When C2H9Ag2N2S3Sb (Pc, monoclinic) is calculated with r2SCAN+rVV10 and r2SCAN, the strongest infrared line is 2370 cm-1, the strongest infrared line's intensity is 3288 km/mol, the total infrared intensity is 10104 km/mol and the highest polar longitudinal frequency is 3431 cm-1. When CsNa2BO3 (Pmmn, orthorhombic) is calculated with DFT (r2SCAN), the volume is 14.4 Å³ per atom. In experiments on CsNa2BO3 (Pmmn), the volume is 14.52 Å³/atom (diffraction). When Sr2Ru7O18 (P-1) is calculated with DFT (r2SCAN), the mean on site force constant (Sr) is 56 N/m, the mean on site force constant (Ru) is 484 N/m and the mean on site force constant (O) is 211 N/m. When SmRh3C (Pm-3m, cubic) is calculated with r2SCAN + spin-orbit coupling (remark: The undoped crystal's own electrons and holes change the coefficient by 10 μV/K or more up to 10²⁰ per cm³ at 300 K, up to 10²¹ at 600 K and up to 10²¹ at 900 K, and the second set's often at heavier doping and lower temperature too. Those values, of which some even have their sign reversed, hang on the overlap, and on giving electrons and holes the same relaxation time. r2SCAN can close a real gap. In the DFT code and without spin-orbit coupling, HSE06 gives these bands no gap), the undoped carriers of each sign (300 K) is 1.1e+21 per cm³, the undoped carriers of each sign (600 K) is 1.1e+21 per cm³ and the undoped carriers of each sign (900 K) is 1.2e+21 per cm³. We ran DFT (r2SCAN) on Cu2MgSiSe4 (I-42m, tetragonal) and found that its mean longitudinal polar phonon is 37 meV. We ran DFT (r2SCAN) on Zr3SiO8 (I-42m, tetragonal) (remark: signs depend on the cell's orientation) and found that its Pockels coefficient (r41) is -2.92 pm/V and its Pockels coefficient (r63) is -1.85 pm/V. We ran r2SCAN+rVV10 on Sr3TeS2 (P-3m1, trigonal) (at a temperature of 300 K) and found that its frequency below which heat is carried in 100 nm grains (50%) is 71 cm-1 and its frequency below which heat is carried in 100 nm grains (90%) is 128 cm-1. We ran DFT (r2SCAN) on La2O2(O2) (C2/m, monoclinic) and found that its rms displacement along one axis at 298 K (La) is 0.068 Å and its rms displacement along one axis at 298 K (O) is 0.088 Å. When KNaNdNbO5 (P4/nmm) (at 300 K) is calculated with DFT (r2SCAN), the cubic forces at classical thermal displacements percent of harmonic is 16, the four phonon percent of heat carrying phonons scattering is 13 and the tunnelling percent of conductivity is 13. When Ag2CdSiSe3S (Cm, monoclinic) is calculated with HSE06 + spin-orbit coupling, the undoped Seebeck coefficient (best conducting, 900 K) is -396 μV/K, the undoped Seebeck coefficient (second, 900 K) is -654 μV/K and the undoped Seebeck coefficient (third, 900 K) is -796 μV/K. When p-type carriers in Ba4Nb2TeO12 (R3m, rhombohedral) is calculated with r2SCAN + spin-orbit coupling (remark: The holes are so heavy that they may hop rather than move in bands, which the calculation assumes), the Seebeck coefficient at 900 K (doping 1e+18 per cm³) is 843 μV/K, the Seebeck coefficient at 900 K (doping 1e+19 per cm³) is 645 μV/K, the Seebeck coefficient at 900 K (doping 1e+20 per cm³) is 446 μV/K and the Seebeck coefficient at 900 K (doping 1e+21 per cm³) is 244 μV/K. When ThAu2Si2 (I4/mmm, tetragonal) is calculated with r2SCAN + spin-orbit coupling (remark: The undoped crystal's own electrons and holes change the coefficient by 10 μV/K or more up to 10²¹ per cm³ at 300 K, up to 10²¹ at 600 K and up to 10²¹ at 900 K, and the second set's often at heavier doping and lower temperature too. Those values, of which some even have their sign reversed, hang on the overlap, and on giving electrons and holes the same relaxation time. r2SCAN can close a real gap), the undoped Seebeck coefficient with scattering by density of states (300 K) is -5 μV/K, the undoped Seebeck coefficient with scattering by density of states (600 K) is -4 μV/K and the undoped Seebeck coefficient with scattering by density of states (900 K) is 3 μV/K.